Ca2RhNiIn2 intermetallic in P2_1/m by DFT (PBE) => unit cell dimension a 7.277 Å, length of lattice vector b 4.364 Å, c-axis lattice parameter 8.246 Å, angle between the a and c axes of the conventional cell 90.30 degrees
HfV3Si8 in Amm2, +1.5% uniaxial strain along [001] by DFT (PBE) => cell volume per atom 14 Å^3/atom
vanadium tin sulfide VSnS4 in P2/m by r2SCAN meta-GGA => net spin moment 0.2 Bohr magnetons per atom
yttrium iron oxide YFeO3 in Pm-3m by DFT (PBE) => bulk modulus B0 181 GPa
Na2Be2AsSb in P-6m2 by SCAN => formation energy from the elements -0.3 eV atom⁻¹
Ti2P4S in P-6m2 by PET-MAD-S 1.6 (machine-learned potential) => cell volume per atom 22 Å^3/atom
AlB3P4 in C2/m by rVV10 => D_calc 2.242 g/cm³, mean NN distance 1.937 Å, unit cell dimension a 11.44 Å, length of lattice vector b 6.624 Å, c-axis lattice parameter 7.428 Å, angle between the a and c axes of the conventional cell 105.2 degrees
iridium vanadium oxide Ir3VO6 in R3 by CHGNet 0.3.0 (machine-learned potential) (remark: without LO-TO splitting) => highest phonon wavenumber at q = 0 (without LO–TO splitting) 662 cm⁻¹
tantalum arsenide TaAs in I4_1md, biaxially strained by +0.5% in the (001) plane by DFT (PBEsol) (remark: without LO-TO splitting) => highest phonon wavenumber at q = 0 (without LO–TO splitting) 257 cm⁻¹; vs experiment: TaAs (I41md): highest zone-centre phonon = 261 cm⁻¹ (at room temperature, by polarised Raman scattering, on a single crystal)
Ni2SeS in P-6m2 by PET-OMat-S (machine-learned potential) => cell volume per atom 14 Å^3/atom
CdSnS2 in R3m, +1.5% uniaxial strain along [1-100] by PBE0@PBE => calculated bandgap energy 1.0 eV
CuPt-ordered InAlP2, biaxially strained by -3.6% in the (0001) plane by PW91 => electron band mass 0.30 m_e
GeSe, 2D form by DFT (PBE) (remark: without LO-TO splitting) => highest phonon wavenumber at q = 0 (without LO–TO splitting) 232 cm⁻¹
NbSnS2Se2 in P2/m, -2.4% biaxial strain in the (100) plane by DFT-LDA => cell volume per atom 22 Å^3/atom
silver chromium oxide AgCrO2 in C2/m, +1.5% biaxial (010) strain at constant perpendicular cell length by DFT (PBEsol) => net spin moment 0.0 Bohr magnetons per atom
CdHgSSe in R3m, biaxially strained by -2% in the (0001) plane by DFT (PBEsol) => unit cell dimension a 4.152 Å, c-axis lattice parameter 21.10 Å, D_calc 6.704 g/cm³, mean NN distance 2.545 Å, d_min(S–first shell) 2.515 Å, distance from sulfur to the furthest atom in its first coordination sphere 2.550 Å
MnNi3 intermetallic in P-6m2 by DFT (PBE) => net spin moment 0.0 Bohr magnetons per atom; vs experiment: MnNi3 (Pm-3m): saturation moment per atom = 1.015 μB (ordered, annealed 3 weeks at 470 C, extrapolated to infinite field and 0 K, specific magnetization)
CdInAlO4 in R3m, -1.5% uniaxial strain along [0001] by DFT (PBEsol) (remark: without LO-TO splitting) => highest phonon wavenumber at q = 0 (without LO–TO splitting) 692 cm⁻¹
Y2RhZn intermetallic in P4/mmm, biaxially strained by +1.5% in the (001) plane by WC (remark: doubtful) => D(E) averaged from about 0.2 eV below to about 0.2 eV above EF 0.698 states/eV per atom, average electron speed at the Fermi level 4.470 10⁵ m/s
α-Si3N4 in P31c, biaxially strained by +1.5% in the (0001) plane by PET-OMat-S (machine-learned potential) => cell volume per atom 11 Å^3/atom; vs experiment: unstrained Si3N4 (P31c): volume = 10.49 Å³/atom (diffraction)
cubic SrHfO3 by DFT (PBEsol) => calculated bandgap energy 3.6 eV; vs experiment: band gap = 6.1 eV (cubic perovskite)
yttrium scandium indium nitride YScInN3 in Imm2 by WC => hole effective mass (harmonic mean over directions) 0.616 m_e
hafnium zirconium titanium silicide HfZrTi2Si8 in Amm2, biaxially strained by +2% in the (001) plane by DFT (PBEsol) => D(E) averaged from about 0.4 eV below to about 0.4 eV above EF 0.294 states/eV per atom, elastic strain energy 11.83 meV per atom, average of the two in-plane principal stresses (tension taken as positive) 6.052 GPa
HfSSe, 2D form, in the MoSSe lattice by MACE-MPA-0 (machine-learned potential) (remark: without LO-TO splitting) => highest phonon wavenumber at q = 0 (without LO–TO splitting) 357 cm⁻¹
WRu intermetallic in Imma by r2SCAN meta-GGA => cell volume per atom 15 Å^3/atom
HgAs2O6 in P-31m by DFT (PBEsol) => calculated bandgap energy 0.8 eV
cadmium mercury zinc sulfide CdHgZnS3 in P3m1 by PBE0@PBE => calculated bandgap energy 2.1 eV
SnSeTe, 2D form, in the MoSeTe lattice by optB88-vdW (remark: without LO-TO splitting) => highest phonon wavenumber at q = 0 (without LO–TO splitting) 166 cm⁻¹
FeTi2S2Se2 in C2/m, at 10 GPa by GFN1-xTB (tight binding) (remark: doubtful: it relaxed to a cell whose proportions differ from the given one's by over 8%) => D(E) averaged from about 0.2 eV below to about 0.2 eV above EF 1.697 states/eV per atom
orthorhombic Ba2LaCu3O7, biaxially strained by +1% in the (001) plane by DFT (PBEsol) => cell volume per atom 14 Å^3/atom
indium gallium aluminum oxide In2GaAlO6 in P-6m2 by DFT (PBEsol) => Voigt–Reuss–Hill shear modulus 83.31 GPa, VRH Young's modulus 218.3 GPa, elastic constant C11 289.4 GPa, elastic constant C12 152.6 GPa, elastic constant C13 136.0 GPa
In2GaSbAs2 in P3m1 by DFT (PBEsol) => D(E) averaged from about 0.2 eV below to about 0.2 eV above EF 0.072 states/eV per atom